Ir<sub>2</sub>LaSi<sub>2</sub> in I4/mmm, no. 139
functional: DFT (PBEsol)
D<sub>calc</sub>: 11.16 g/cc
mean nearest-neighbour distance: 2.564 Å
lattice constant a: 4.102 Å
lattice parameter c: 10.25 Å
average distance from the Ir site to its 4 nearest neighbors: 2.410 Å
experimental value: a = 4.094, c = 10.248 Å (diffraction)

In<sub>3</sub>AlP<sub>4</sub> in P-43m, no. 215
functional: DFT (PBEsol)
D<sub>calc</sub>: 4.280 g/cc
mean nearest-neighbour distance: 2.445 Å
lattice constant a: 5.771 Å
mean nearest-neighbour (NN) distance of indium for a coordination number of 4: 2.538 Å
mean nearest-neighbour (NN) distance of aluminum for a coordination number of 4: 2.389 Å